Benchmark for CsFeBr4 (Pnma)

Volume: experiment: 36.72 Å³/atom (299 K, diffraction) | calculated: r2SCAN+U+rVV10 36.62 Å³/atom